SiC in R-3m, +1.6% uniaxial strain along [11-20]; SevenNet-l3i5 (machine-learned potential) (remark: without LO-TO splitting); highest Γ-point phonon frequency: 862 cm⁻¹ [expt.: unstrained SiC (3C (zinc blende), F-43m): highest zone-centre phonon = 797.5 cm⁻¹ (292 K, FTIR reflectance)]
NiV2S4 in C2/m, No. 12; DFT (LDA); electronic density of states near the Fermi level (within about 0.2 eV): 0.791 states/eV per atom
Tl3AsSe3 (thallium arsenic selenide) in R3m, No. 160; DFT-r2SCAN; a-axis lattice constant: 10.07 angstrom; cell parameter along the c axis: 7.184 angstrom; mass density: 7.297 g/cm³; average nearest-neighbor distance: 2.733 angstrom [expt.: a = 9.87, c = 7.094 Å (single crystal), density = 7.83 g/cm³]
hexagonal Laves phase NbFe2; DFT-PBEsol (remark: doubtful); V/N: 12.4 Å3/atom
Pd2HgSe3 in P-3m1, No. 164; PET-OMat-S (machine-learned potential); elastic stiffness c44: 12.46 GPa; ν_H: 0.342; polycrystalline P-wave velocity: 2.816 km/s; speed of sound (shear waves, polycrystal): 1.379 km/s; elastic-constant Debye temperature T_D: 164.6 K
Sc2Cl3Br3 in Pm, No. 6; DFT-PBEsol; calculated electronic band gap: 2.33 eV
w-boron nitride in P63mc, No. 186, +1.6% (11-20) biaxial strain; vdW-DF-cx; calculated lowest direct band-gap energy E_dir: 8.046 eV [expt.: BN (hexagonal (h-BN), P63/mmc): smallest direct gap = 6.4 eV (film, 300 K, photocurrent spectroscopy)]
MnFePtNi9 in Amm2, No. 38; DFT-PBEsol; formation enthalpy: -0.06 eV atom⁻¹
Pb2SSe in R3m, No. 160; DFT-PBE; formation enthalpy: -0.37 eV atom⁻¹
Sc3BSn in Pm-3m, No. 221, uniaxial [111] strain of +2%; DFT-PBEsol; lowest Γ-point phonon frequency excluding acoustic modes (imaginary reported as negative): 117.3 cm⁻¹
In3GaP4 in P3m1, +2% uniaxial strain along [1-100]; SevenNet-0 (machine-learned potential); E_strained − E_unstrained: 2.383 meV/atom; uniaxial tensile stress (negative in compression): 1.555 GPa
Cs2PbO3 in Cmc21, at 4 GPa; TPSS; conduction-band effective mass: 0.49 mₑ